Ti$_{3}$Sb (Pm$\bar{3}$n, cubic)
functional: r2SCAN
DOS within ~0.2 eV of E$_{F}$: 1.596 states/eV per atom

YSc$_{2}$AlN$_{4}$ (I4/mmm, tetragonal), at 6 GPa
functional: PBE
mean atomic volume: 11.4 Å^3/atom

cubic CsSnI3 (Pm-3m)
functional: PET-OMAD-S (machine-learned potential)
mean atomic volume: 45.8 Å^3/atom
experimental value: CsSnI3 (Pnma): volume = 43.59 Å³/atom (300 K, diffraction)

LaCo$_{2}$Si (R$\bar{3}$m, rhombohedral), on the lattice of LaPt2Si
functional: PBE
DOS within ~0.2 eV of E$_{F}$: 1.617 states/eV per atom
⟨v$_{F}$⟩: 1.951 10⁵ m/s
degree of spin polarisation around E$_{F}$: -46.27 %
maximum local spin moment: 0.976 μ_B

Zn$_{5}$S$_{2}$Se$_{2}$Te (R3m, rhombohedral), -0.8% biaxial strain in the (0001) plane
functional: PBEsol
out-of-plane strain normal to (0001): 0.517 %

Ba2ZrSnO6 (Fm-3m), at 8 GPa
functional: r2SCAN
calculated direct band gap: 5.273 eV
experimental value: BaZr0.5Sn0.5O3 (alloy, Pm-3m) at ambient pressure: band gap = 4.2 eV (UV-vis diffuse reflectance at room temperature)

NaRhVO4 (Pnma)
functional: PBE+U
net magnetic moment μ: 0.00 μB/atom

KLiTa$_{2}$S$_{6}$ (R3, rhombohedral)
functional: PBE
orientationally averaged effective hole mass (harmonic average): 1.083 m0

WGeO4 (Pnna), -0.5% biaxial strain in the (010) plane
functional: r2SCAN
electron effective mass m*: 1.68 m0

NbMoS$_{2}$Se$_{2}$ (P$\bar{6}$m2, hexagonal), +1.5% biaxial strain in the (0001) plane
functional: GFN1-xTB (tight binding)
DOS within ~0.2 eV of E$_{F}$: 0.864 states/eV per atom
strain energy per atom: 3.875 meV/atom
average in-plane stress (σ$_{xx}$ + σ$_{yy}$)/2 (tensile > 0): 2.183 GPa

Al$_{3}$As$_{2}$Sb (P3m1, trigonal)
functional: vdW-DF-cx
orientationally averaged effective hole mass (harmonic average): 0.225 m0
arithmetic mean of the Voigt and Reuss shear moduli: 34.78 GPa
polycrystalline Young's modulus (Hill): 88.07 GPa
second-order elastic constant C$_{11}$: 115.8 GPa
second-order elastic constant C$_{12}$: 39.02 GPa

BaAg$_{2}$In (R$\bar{3}$m, rhombohedral)
functional: PBEsol
theoretical density: 6.960 g cm⁻³
mean nearest-neighbour (NN) spacing: 2.935 angstrom
a-axis lattice constant: 4.788 angstrom
lattice parameter c: 16.87 angstrom
mean distance between the indium site and the 6 closest atoms: 2.809 angstrom

RbLiTaNbO$_{6}$ (R3, rhombohedral), on the lattice of KLiTaNbO6
functional: PBEsol
calculated VBM–CBM gap: 2.55 eV

GdHgPb (P6$_{3}$/mmc, hexagonal)
functional: PBEsol
maximum local spin moment: 7.294 μ_B

Cd$_{4}$HfSnO$_{8}$ (P2/m, monoclinic)
functional: PBEsol
calculated VBM–CBM gap: 0.83 eV

Cd5SeTe4 (I-4), +3% uniaxial strain along [110]
functional: bond-order (force field)
mean atomic volume: 33.0 Å^3/atom